[LDA] TiO2(B): calculated smallest direct gap = 2.968 eV [measured: TiO2 (anatase, I41/amd): smallest direct gap 3.5 eV]
[HSE06@PBE] magnesium beryllium arsenide MgBe2As2 [P-3m1], (11-20)-oriented surface, 3.8 Å thick film: calculated smallest direct gap = 2.465 eV
[HSE06@PBE] (100)-oriented t-HfO2 surface, 8.9 Å thick film: calculated smallest direct gap = 4.962 eV [measured: bulk HfO2 (phase not stated): smallest direct gap 5.9 eV]
[GGA-PBEsol] (11-20)-oriented ordered MgS0.8Se0.2 surface [R3m], 8.1 Å thick film: calculated smallest direct gap = 3.006 eV
[PBE0@PBE] monoclinic KO3Cl [P21/m]: calculated smallest direct gap = 8.026 eV [measured: band gap 8.0 eV (reflection and photoemission yield spectra)]
[GGA-PBEsol] (11-20)-oriented ordered GaP0.2As0.4Sb0.4 surface [R3m], 6.2 Å thick film (remark: doubtful: the gap is so narrow that the bands may be crossed or inverted): calculated smallest direct gap = 0.253 eV
[GGA-PBE] TlIn2P3 [P3m1] (remark: doubtful: the gap is so narrow that the bands may be crossed or inverted): calculated smallest direct gap = 0.025 eV
[r²SCAN] (110)-oriented β-HgS surface, 12.5 Å thick film: calculated smallest direct gap = 0.710 eV [measured: HgS (F-43m): optical gap 0.54 eV (film, absorption edge from transmission and reflection)]
[GGA-PBEsol] AuLiTe4 [P2/c], (010) surface, 13.1 Å film: calculated smallest direct gap = 0.778 eV
[HSE06@PBE] (10-10)-oriented rhombohedral GaF3 surface, 7.2 Å thick film: calculated smallest direct gap = 5.914 eV [measured: bulk GaF3 (rhombohedral, R-3c): band gap 9.6 eV]
[HSE03] (010)-oriented SiO2 surface [Pna21], 14.3 Å thick film: calculated smallest direct gap = 5.187 eV [measured: bulk SiO2 (P42/mnm): optical gap 8.75 eV (single crystal, 290 K, optical absorption threshold)]
[vdW-DF] Ga4AlAs5 [Cm]: calculated smallest direct gap = 0.514 eV [measured: Al0.2Ga0.8As (alloy, F-43m): band gap 1.76 eV (film, low temperature, -400 mV bias, photocurrent onset)]
[LDA] (11-20)-oriented ordered Zn0.5Cd0.5Se surface [R3m], 8.3 Å thick film: calculated smallest direct gap = 1.486 eV [measured: bulk Zn0.5Cd0.5Se (alloy, F-43m): band gap 2.1 eV (experimental value quoted from Adachi's 2009 compilation)]
[LDA] Ga3AlAs4 [Cm], (010) surface, 4.0 Å film: calculated smallest direct gap = 1.785 eV [measured: Ga0.75Al0.25As (alloy, F-43m): band gap 1.81 eV (film, 300 K, direct, reflectivity)]
[GGA-PBE] calcium gallium antimonide CaGa2Sb2 [R-3m], (11-20)-oriented surface, 4.4 Å thick film: calculated smallest direct gap = 0.965 eV
[GGA-PBEsol] Cd2ZnTe3 [Imm2], (100) surface, 4.5 Å film: calculated smallest direct gap = 2.089 eV
[HSE] ordered AlP0.5Sb0.5 [R3m]: calculated smallest direct gap = 1.111 eV
[GGA-PBEsol] cadmium selenide CdSe, (10-10) thin film, t ≈ 15 Å, outermost Se atoms replaced with S: calculated smallest direct gap = 1.063 eV
[LDA] wurtzite MgTe [P63mc], (11-20) surface, 4.6 Å film: calculated smallest direct gap = 3.082 eV [measured: bulk MgTe (β, wurtzite, P63mc): band gap 3.49 eV (direct)]
[HSE] PbSnSTe [R3m]: calculated smallest direct gap = 0.348 eV
[HSE] ordered AlTe0.5Se0.5 [R3m]: calculated smallest direct gap = 2.035 eV
[optB88-vdW] cesium scandium gold telluride CsSc3Au2Te6 [C2/m], (110)-oriented surface, 8.0 Å thick film: calculated smallest direct gap = 0.874 eV
[HSE06@PBE] sodium oxide Na2O [Fm-3m]: calculated smallest direct gap = 3.501 eV
[rev-vdW-DF2] ordered SnSe0.25S0.75 [Pm]: calculated smallest direct gap = 0.886 eV [measured: SnSe0.25S0.75 (alloy, orthorhombic, Pnma): smallest direct gap 1.2 eV (film, UV-Vis transmission)]
[GGA-PBE] (11-20)-oriented Cd2ZnS2Se surface [P3m1], 6.2 Å thick film: calculated smallest direct gap = 1.748 eV
[GGA-PBEsol] (100)-oriented NbNO surface [I41md], 5.9 Å thick film: calculated smallest direct gap = 1.254 eV [measured: NbNO (P21/c): band gap 2.3 eV (film, 40 nm, (100) face, absorption edge from transmittance and reflectance)]
[HSE06@PBE] epsilon-InSe, 2D sheet, 2-layer slab: calculated smallest direct gap = 1.742 eV [measured: InSe (P-6m2): optical gap 1.9 eV (film, 2 layers, 300 K, photoluminescence)]
[HSE06@PBE] MoSTe [R3m], 2D sheet, 1-layer-thick film: calculated smallest direct gap = 1.895 eV
[r²SCAN] (001)-oriented ordered PbSe0.5Te0.5 surface [P-1], 7.3 Å thick film: calculated smallest direct gap = 0.609 eV [measured: bulk PbSe0.5Te0.5 (alloy, Fm-3m): band gap 0.3 eV (300 K, optical gap)]
[LDA] CdGeO3 [R-3c]: calculated smallest direct gap = 1.234 eV
[r²SCAN] (10-11)-oriented ilmenite KSbO3 surface, 13.6 Å thick film: calculated smallest direct gap = 3.222 eV
[PBE+D3(BJ)] BiSbS3 [Cm]: calculated smallest direct gap = 0.611 eV